Crystal & Symmetry & System & Method & Result & experimental value \\
\hline
Al2AsSb & Cm & (010) surface, 7.9 Å film & GGA-PBEsol & density of states N(E) averaged over approximately E$_F$ ± 0.2 eV 0.370 states/eV per atom & - \\
zirconium(II) fluoride & - & two-dimensional (2D) nanosheet & PBEsol+SOC & electron affinity (EA) 2.68 eV & - \\
trigonal ZnSiSb$_2$ & P3m1 & - & PET-OMat-S (machine-learned potential) & E$_f$ 0.11 eV per atom & - \\
vacancy-ordered double perovskite cesium hexachlorotellurate(IV) & Fm$\bar{3}$m & (111)-oriented surface, 18.1 Å film & HSE06@PBE & computed energy gap 3.48 eV & bulk Cs2TeCl6 (Fm-3m): optical gap = 2.51 eV (powder, optical absorption edge) \\
ScAlO3 & Cm & - & GGA-PBE & electron band mass 1.97 m_e & - \\
LuAuSn & - & (110) film, about 7 Å thick & GGA-PBE & density of states N(E) averaged over approximately E$_F$ ± 0.2 eV 0.951 states/eV per atom & - \\
orthorhombic MoWSe$_4$ & Pmma & - & PBE+D3(BJ) & harmonic average of the effective mass of holes over crystal directions 0.904 m_e & - \\
LaY2N3 & P-3m1 & O substituting for N (next to 3 La and 3 Y), 1 in 12 & SevenNet-l3i5 (machine-learned potential) & substitutional energy -3.47 eV & - \\
monoclinic PtIrSi$_2$ & P2$_1$/m & (010)-oriented surface, 3.6 Å film & PET-MAD-S 1.6 (machine-learned potential) & surface energy per unit area 1.47 J/m^2 & - \\
tetragonal GaMnNi$_2$ & I4/mmm & (100)-oriented surface, 7.5 Å film & GGA-PBE & net magnetic moment μ 1.05 μB/atom & - \\
orthorhombic Ni$_2$RuSi$_6$ & Immm & (110)-oriented surface, 12.7 Å film & PET-OMat-S (machine-learned potential) & surface energy per unit area 1.14 J/m^2 & - \\
orthorhombic Ti$_3$ZrO$_8$ & Cmmm & - & GGA-PBE & atomic volume 11.3 Å3/atom & - \\